tetragonal manganese bismuthide (#129) | r²SCAN | volume: 29.6 Å³ per atom; vs lab value: MnBi (P63/mmc): volume 24.50 Å³/atom (diffraction)
filled β-cristobalite-type CsTaN2 (#227) | PBE | volume: 22.4 Å³ per atom